Q: What does PET-OMAD-S (machine-learned potential) give for In3Y4BN8 in P3m1?
A: The volume is 15.7 Å³/atom.

Q: What does LDA give for MgLi4P2 in Cmmm?
A: The volume is 15.8 Å³/atom.

Task: estimate the PBEsol result for palladous bromide in Pa-3.
Answer: volume 21.7 Å³/atom
Experimentally, PdBr2 (C2/c) has a volume of 27.39 Å³/atom (diffraction).

Q: What does PBEsol give for SrPdTe in I41md?
A: The volume is 26.3 Å³/atom.

Q: What does HSE06+D3 give for AuAsS in Pca21 (biaxially strained by +1.5% in the (001) plane)?
A: The volume is 22.5 Å³/atom.

Q: What does SevenNet-0 (machine-learned potential) give for MgPb2Sn2Te5 in R3m?
A: The volume is 32.6 Å³/atom.

Task: estimate the PET-OMAD-S (machine-learned potential) result for Cu2Al in C2/c.
Answer: volume 12.3 Å³/atom

Task: estimate the r2SCAN+rVV10 result for C7H5FO2 in P21.
Answer: volume 9.4 Å³/atom

Q: What does r2SCAN+D3(BJ)+SOC give for Hf2Ge in I4/mcm ([110] axis strained uniaxially by -1.5%)?
A: The volume is 18.8 Å³/atom.

Q: What does r2SCAN+D3(BJ) give for NbMoS4 in R3m?
A: The volume is 18.5 Å³/atom.

Q: What does WC give for Ba2PtNi3 in R-3m?
A: The volume is 18.4 Å³/atom.

Q: What does rVV10 give for C6H16O4P2 in P-1 (P = 8 GPa)?
A: The volume is 6.9 Å³/atom.
When C6H16O4P2 (P-1) at ambient pressure is measured, the volume is 9.21 Å³/atom (294 K, diffraction).

Task: estimate the HSE06 result for ScAgCr2O8 in I-4m2 (P = 4 GPa).
Answer: volume 12.1 Å³/atom

Q: What does rev-vdW-DF2 give for marcasite ferrous disulfide?
A: The volume is 13.4 Å³/atom.
When it is measured, the volume is 13.61 Å³/atom (diffraction).

Q: What does SevenNet-0 (machine-learned potential) give for RuNi2AgCu4 in R-3m?
A: The volume is 12.7 Å³/atom.

Q: What does PBEsol give for ZnGa2S2TeSe in P1 (-0.8% uniaxial strain along [001])?
A: The volume is 23.6 Å³/atom.

Task: estimate the WC result for InAlPAs in P3m1.
Answer: volume 24.1 Å³/atom

Task: estimate the r2SCAN result for V2MoC2 in Cmc21.
Answer: volume 10.3 Å³/atom

Task: estimate the PBEsol result for TiNbO4 in C2/m.
Answer: volume 12.6 Å³/atom

Q: What does r2SCAN give for B2 rhodium aluminide in Pm-3m?
A: The volume is 13.2 Å³/atom.

Task: estimate the LDA result for Hf2RhAu3 in P4mm.
Answer: volume 16.9 Å³/atom

Task: estimate the PET-OMat-S+D3(BJ) (machine-learned potential) result for RbVBr6 in F-43m (+1.5% uniaxial strain along [001]).
Answer: volume 33.5 Å³/atom

Task: estimate the PBEsol result for CsCl-type MnPd (biaxially strained by +1.2% in the (001) plane) (remark: not the ground state).
Answer: volume 14.4 Å³/atom
As measured, unstrained MnPd (Pm-3m) has a volume of 15.63 Å³/atom (diffraction).

Task: estimate the GFN1-xTB (tight binding) result for ReMo3SSe7 in Pm (remark: doubtful: it relaxed to a cell whose proportions differ from the given one's by over 8%).
Answer: volume 19.5 Å³/atom

Task: estimate the HSE06+D3 result for Ga3AlTeSe3 in P3m1.
Answer: volume 26.6 Å³/atom

Task: estimate the PBEsol result for KYbBr3 in Pm-3m (biaxially strained by -0.75% in the (111) plane).
Answer: volume 34.0 Å³/atom

Task: estimate the r2SCAN+SOC result for AuCu2Mg in I-4m2.
Answer: volume 14.3 Å³/atom

Task: estimate the MS-B86bl result for YbNi2As2 in I4/mmm (biaxially strained by -1% in the (100) plane).
Answer: volume 15.7 Å³/atom

Q: What does PBEsol give for Co5Ge3 in Cmmm?
A: The volume is 11.2 Å³/atom.

Task: estimate the r2SCAN result for Ti2Ni3 in Cmcm ([100] axis strained uniaxially by +1%).
Answer: volume 12.7 Å³/atom

Task: estimate the r2SCAN result for Sr3SiO in Pnma.
Answer: volume 25.8 Å³/atom
As measured, it has a volume of 25.54 Å³/atom (diffraction).

Task: estimate the r2SCAN-L result for rock-salt VN in Fm-3m (at 12 GPa).
Answer: volume 8.4 Å³/atom
In experiments on VN (Fm-3m) at ambient pressure, the volume is 8.79 Å³/atom (diffraction).